Computed values

BeSnN2 (Pna21, No. 33) by r2SCAN+rVV10 -> net moment 0.0 μB/atom
Zr3Se5 (Cc) by r2SCAN+rVV10 -> calculated band gap 0.0 eV
WMo2N6 (Pm, No. 6) by r²SCAN -> density 5.62 g/cm³, energy above competing phases 76 meV/atom, cohesive energy 5.70 eV/atom, states at Fermi level 0.01 per eV per atom
CsV2Se2 (I4/mmm, No. 139) by r2SCAN+rVV10 -> largest atomic moment 1.44 μB, magnetisation 0.00 T, size of the spin polarisation at Fermi level 0.00 %, lead of parallel spins over the best other order -64 meV per magnetic atom
Ca5PtSi2 (I4/mcm, No. 140) by GGA-PBEsol -> energy of formation -0.5 eV/atom
Sc4B (P-3m1, No. 164) by r²SCAN -> volume 20 Å³/atom
SrScO2 (P4/mmm, No. 123) by r²SCAN -> energy of formation -3.1 eV/atom
Co5Ni (P-3m1, No. 164) by r²SCAN -> shear modulus 74 GPa, Young's modulus 199 GPa
AgGaTeS (110) (Cc, No. 9) by r2SCAN+rVV10 -> surface energy 0.5 J/m2
ZnRuF7 (Imma, No. 74) by r2SCAN+rVV10 -> volume 14 Å³/atom
Cd2TiF6 (R-3, No. 148) by r2SCAN+U -> bulk modulus 14 GPa
MgAlBO4 (Pnma), (111) surface by r2SCAN+rVV10 -> surface energy 1.9 J/m2
ScMn2Al (I4/mmm, No. 139) by r²SCAN -> volume 16 Å³/atom
pyrite-type osmium ditelluride by HSE06 -> bulk modulus in HSE06 148 GPa, shear modulus in HSE06 104 GPa, Young's modulus in HSE06 253 GPa
ordered Ba0.5Sr0.5Br2 (P21/m, No. 11) by diffusion Monte Carlo on cohesion (with LDA's fixed nodes, against r2SCAN) -> correction by diffusion Monte Carlo to the cohesive energy 0.12 eV per atom
L12 HfPt3 (221) (Pm-3m, No. 221) by r²SCAN -> work function 4.6 eV
yttrium zirconate (Y2Zr2O7) (Cm, No. 8) by HSE06 -> calculated band gap 5.2 eV
SrCdAlF7 (Pnma) by r²SCAN -> volume 12 Å³/atom
Al2GeSb2 (P21, No. 4) by r2SCAN+rVV10 -> volume 28 Å³/atom
aluminum phosphate (AlPO4) (Fddd, No. 70) by r2SCAN+rVV10 -> volume 21 Å³/atom; vs measured: AlPO4 (P3221): volume 12.88 Å³/atom (298 K, diffraction)
Ir2PdGe (P4/mbm, No. 127) by r²SCAN -> volume 15 Å³/atom
Ni2TeS2 (P4/mmm, No. 123) by r2SCAN+rVV10 (remark: the magnetic order is undecided) -> largest atomic moment 0.15 μB, magnetisation 0.05 T, size of the spin polarisation at Fermi level 8 %, lead of parallel spins over the best other order 1 meV per magnetic atom
Co2PdGa2 (Immm, No. 71) by r²SCAN -> bulk modulus 146 GPa
PtIn2Se5 (R-3m, No. 166) by r2SCAN+rVV10 -> density 6.53 g/cm³, energy above competing phases 188 meV/atom, cohesive energy 3.52 eV/atom, states at Fermi level 0.17 per eV per atom